DFT results

ScLiSe2 (R3m) by r2SCAN meta-GGA -> directional harmonic mean hole mass ⟨1/m_h*⟩⁻¹ 0.411 m0
LaIn2BiTeS3 (Pm) by r2SCAN meta-GGA -> directional harmonic mean hole mass ⟨1/m_h*⟩⁻¹ 0.151 m0, max. Γ phonon freq. (computed cell) 253.3 cm-1, mixing enthalpy with respect to P2/m LaIn2BiTe4 and P2/m LaIn2BiS4 -12.13 meV per atom
trilithium arsenide (P6_3/mmc) by PBEsol+D3 -> average volume per atom 15 Å³/atom [experiment: volume 16.27 Å³/atom (diffraction)]
Ti2PtNiAl2 (P-6m2) by RPA@r2SCAN -> enthalpy of formation -0.7 eV/atom
TiRuAl5 (P4/mmm) by PET-OMAD-S (machine-learned potential) -> enthalpy of formation -0.4 eV/atom
platinous sulfide (P4_2/mmc) by GFN1-xTB (tight binding) (remark: doubtful: it relaxed to a cell whose proportions differ from the given one's by over 8%) -> calculated band gap 0.0 eV [experiment: band gap 0.64 eV (thermal gap)]
TaAuPtNi (I-4m2) by DFT (PBEsol) (remark: without LO-TO splitting) -> ω_max(Γ) 190 cm-1
AgCd2InO4 (I-42m), in the unit cell of AgZn2InO4 by DFT (PBEsol) (remark: without LO-TO splitting) -> ω_max(Γ) 663 cm-1
Ga2Al2As3Sb (C2) by optB86b-vdW -> directional harmonic mean hole mass ⟨1/m_h*⟩⁻¹ 0.129 m0
Ir2NiGa (P4/mmm) by r2SCAN meta-GGA -> bulk modulus 274 GPa
Mg2Al2S3Te2 (P-3m1) by MACE-MPA-0+D3(BJ) (machine-learned potential) -> elastic constant C44 10.72 GPa, VRH Poisson's ratio 0.294
CsKSn2O3 (C2) by HSE06 hybrid DFT -> bulk modulus 19 GPa
La4Zn4Ge2InSn (Imm2) by r2SCAN meta-GGA -> density of states within about 0.4 eV of the Fermi energy 0.658 states/eV per atom
elemental rhodium (P6_3/mmc) by PBEsol+DMFT -> maximum long-time d-shell magnetic moment in the paramagnetic phase 0.150 μ_B, instantaneous d-shell moment (maximum over sites) 1.329 μ_B, quasiparticle mass enhancement 1.233
strontium hexafluorogermanate (Fm-3m) by PET-MAD-S 1.6 (machine-learned potential) -> average volume per atom 19 Å³/atom
LaSc2In3 (P4/mmm), on the lattice of LaY2In3 by DFT (PBEsol) -> density of states within about 0.2 eV of the Fermi energy 0.727 states/eV per atom